How well do first-principles methods describe KTa5O13 (Pbcm)?

Volume: calculated: DFT-r2SCAN 13.48 Å³/atom | measured: 13.38 Å³/atom (diffraction)